Within rVV10, AsBi3Se2Te4 (Cm, #8) (remark: without LO-TO splitting) is found to have a top optical phonon of 166 cm⁻¹. YCd2BiO6 (R3) was studied in DFT (PBEsol) (remark: without LO-TO splitting), where its top optical phonon equals 616 cm⁻¹. Within DFT (PBEsol), Ni3RhTa2 (R-3m, #166) (remark: without LO-TO splitting) is found to have a top optical phonon of 402 cm⁻¹. Within r2SCAN meta-GGA, AuBa2Bi (Fm-3m, #225) (remark: without LO-TO splitting) is found to have a top optical phonon of 84 cm⁻¹. Within DFT (PBEsol), Al2GeZr (I4/mmm, #139) (remark: without LO-TO splitting) is found to have a top optical phonon of 318 cm⁻¹. Within r2SCAN meta-GGA, Mn10PbSi (C2/m, #12) (remark: without LO-TO splitting) is found to have a top optical phonon of 261 cm⁻¹. CdGa4O8Zn (R3m, #160) was studied in PET-MAD-S 1.6 (machine-learned potential) (remark: without LO-TO splitting), where its top optical phonon equals 768 cm⁻¹. N4Sc2W (Fddd, #70) was studied in DFT (PBEsol) (remark: without LO-TO splitting), where its top optical phonon equals 935 cm⁻¹. Within MACE-MPA-0 (machine-learned potential), Au2MoPt2 (P-3m1, #164) (-1% [1-100] uniaxial strain) (remark: without LO-TO splitting) is found to have a top optical phonon of 165 cm⁻¹. Ge2SSn2Te3 (R3m, #160) was studied in DFT (PBEsol) (remark: without LO-TO splitting), where its top optical phonon equals 201 cm⁻¹. CsKRb2S2 (P-4m2, #115) (uniaxially strained by +3.6% along [100], zero transverse strain) was studied in r2SCAN meta-GGA (remark: without LO-TO splitting), where its top optical phonon equals 172 cm⁻¹. Within MACE-MPA-0 (machine-learned potential), Ca2O4Pd (Cmmm, #65) (remark: without LO-TO splitting) is found to have a top optical phonon of 485 cm⁻¹. Within MACE-MPA-0 (machine-learned potential), Cu2STe (P-4m2, #115) (remark: without LO-TO splitting) is found to have a top optical phonon of 271 cm⁻¹. Within HSE06 hybrid DFT, BGaHfTi2 (P4/mmm, #123) (remark: without LO-TO splitting) is found to have a top optical phonon of 719 cm⁻¹. AlAs3NSb3 (Cm, #8) was studied in r2SCAN meta-GGA (remark: doubtful: it relaxed to a cell whose proportions differ from the given one's by over 8%; without LO-TO splitting), where its top optical phonon equals 687 cm⁻¹. Within r2SCAN meta-GGA, MgSe (P42/mnm) (+1.6% biaxial strain in the (100) plane) (remark: without LO-TO splitting) is found to have a top optical phonon of 311 cm⁻¹. NbTi5 (Cmmm, #65) was studied in PET-OMat-S (machine-learned potential) (remark: without LO-TO splitting), where its top optical phonon equals 228 cm⁻¹. cubic BaF2 (Fm-3m) (started as C2/m) was studied in DFT (PBEsol) (remark: without LO-TO splitting), where its top optical phonon equals 241 cm⁻¹. As measured, BaF2 (Fm-3m) has a highest zone-centre phonon of 240.9 cm⁻¹ (fluorite, single crystal, 300 K, Raman spectroscopy). Al4As2NP (P-42m, #111) (biaxially strained by -2% in the (001) plane) was studied in HSE06 hybrid DFT (remark: without LO-TO splitting), where its top optical phonon equals 532 cm⁻¹. Ga3AlAsN3 (Pm) was studied in r2SCAN meta-GGA (remark: without LO-TO splitting), where its top optical phonon equals 591 cm⁻¹. 3R-zinc indium sulfide (biaxially strained by +1.5% in the (0001) plane, cell otherwise fixed) was studied in HSE06+D3 (remark: without LO-TO splitting), where its top optical phonon equals 374 cm⁻¹. MgScCu4 (F-43m) (-1% uniaxial strain along [111]) was studied in r2SCAN meta-GGA (remark: without LO-TO splitting), where its top optical phonon equals 304 cm⁻¹. Within PET-OMat-S (machine-learned potential), Ag2BaGeSSe3 (P1, #1) (remark: without LO-TO splitting) is found to have a top optical phonon of 342 cm⁻¹. Within MACE-MPA-0 (machine-learned potential), CsO4OsRb (I-4, #82) (remark: without LO-TO splitting) is found to have a top optical phonon of 852 cm⁻¹.